First-principles data

- orthorhombic Hf₂Ta₃C₅(0 1 0) slab (space group Immm, #71), 4.5 Å film: PBEsol mean distance to the nearest neighbour 2.180 Å, distance between the film's outermost nuclei 2.397 Å, shortest distance between two atoms 2.135 Å
- AlIn5P2As3Sb (space group P1), neutral P vacancy (next to 1 Al and 3 In), 36-atom cell, from the pure elements: PBE (remark: doubtful) defect formation energy 2.4 eV
- orthorhombic Ag₃Sn(1 0 0) slab, 4.8 Å film: PBE density of states within about 0.2 eV of the Fermi level 0.463 states/eV per atom
- orthorhombic Ba₂Sr₂IrRhO₈ (space group Amm2, #38): LDA (remark: doubtful: it includes the strain energy of another functional's geometry) energy of formation -2.4 eV/atom
- rhombohedral ordered Na₀.₅Li₀.₅NO₃ (space group R3̄, #148): PBEsol mean electron mass 2.90 m_e
- trigonal Ba₅Ta₂Nb₂O₁₅ (space group P3̄m1, #164): PBEsol lattice constant a 5.767 Å, lattice constant c 11.73 Å, density 7.244 g/cm³, mean distance to the nearest neighbour 2.088 Å, mean distance from Ba to its 12 nearest neighbours 2.895 Å
- Ga4Se3S (space group P3m1): LAK calculated widest gap near the Fermi level 1.788 eV, calculated gap between filled and empty levels 1.788 eV
- rhombohedral B₂NP(112̄0) slab (space group R3m, #160), 8.7 Å film: HSE06 electron affinity 4.2 eV
- tetragonal ordered Cd₀.₅Zn₀.₅O (space group P4/mmm, #123): PBEsol lattice constant a 3.193 Å, lattice constant c 4.502 Å
- rhombohedral CsCd₄As₃ (space group R3̄m, #166): LDA density of states within about 0.2 eV of the Fermi level 0.047 states/eV per atom
- orthorhombic ordered Al₀.₂₅Ga₀.₇₅P₀.₅As₀.₅ (space group Fmm2, #42): LDA volume 21 Å³/atom
- hexagonal TiMoN₂(112̄0) slab (space group P6₃/mmc, #194), 7.2 Å film: PBE work function 3.7 eV
- SrGaAl (space group P-6m2), neutral Al interstitial, 24-atom cell, from the pure elements: PBEsol defect formation energy 0.9 eV
- rhombohedral Hf₄C₃N(112̄0) slab (space group R3̄m, #166), 6.6 Å film: PBE mean distance to the nearest neighbour 2.139 Å, distance between the film's outermost nuclei 4.758 Å, shortest distance between two atoms 2.108 Å
- zinc-blende InSb (space group F-43m), neutral Li interstitial, 32-atom cell, Sb-rich: SevenNet-0 (machine-learned potential) defect formation energy -0.6 eV
- ScInN2 (space group R-3m), (10-10) surface, 4.7 Å film: PBEsol work function 3.7 eV
- zinc-blende ZnTe(1 1 0) slab, 6.6 Å film: PBE ionization energy 5.2 eV; vs measured: ionisation energy 5.76 eV ((110) face)
- Hf2Nb3 (space group Fmmm), (010) surface, 4.9 Å film: PBE calculated band gap 0.0 eV
- W2Mo2S5Se3, I substituting for Se (site 2 of 3) in a sheet, 11.1% I: HSEsol (remark: doubtful) electron affinity 3.6 eV
- CuPt-type In₀.₅Ga₀.₅As: PBE energy of formation -0.3 eV/atom
- NaCuAs (space group P63/mmc), (11-20) surface, 8.1 Å film: PBE surface energy 0.7 J/m2
- tetragonal HfCoNiSi₂(1 0 0) slab (space group I4̄m2, #119), 5.6 Å film: PBE surface energy 2.3 J/m2
- orthorhombic CoAgIr(1 0 0) slab (space group Imm2, #44), 5.4 Å film: PBE (remark: doubtful: it includes the strain energy of another functional's geometry) surface energy 2.2 J/m2
- tetragonal Ba₂ZrSnO₆ (space group I4/m, #87), Zr_{Ba}⁰, 30-atom cell, from the pure elements: MACE-MPA-0 (machine-learned potential) defect formation energy 1.8 eV
- InAlN2, (010) film, about 12 Å thick (on the ordered crystal's own axes), with Y for the outermost In: r²SCAN ionization energy 3.0 eV
- Ge3N4 (space group P31c), neutral N interstitial, 28-atom cell: r2SCAN+rVV10 net spin moment of the cell 1 μB, largest spin moment on one atom 0.358 μB
- tetragonal MnFeNi (space group I4mm, #107): MEAM (force field) bulk modulus 161 GPa
- AgNiAl (space group I4mm), (110) surface, 10.6 Å film: optB88-vdW work function 4.6 eV
- BiBr3 (space group C2/m): rev-vdW-DF2 mean electron mass 0.60 m_e
- AlGa5As6 (space group Cm): PET-OMat-S (machine-learned potential) energy of formation -0.4 eV/atom
- hexagonal HfWN₂ (space group P6̄m2, #187), C_{N}, 1 in 18: r²SCAN density of states within about 0.4 eV of the Fermi level 0.297 states/eV per atom
- cubic KH (potassium hydride) (space group Fm3̄m, #225), (1 1 0) surface plane, 11.9 Å film: rev-vdW-DF2 calculated smallest direct gap 2.774 eV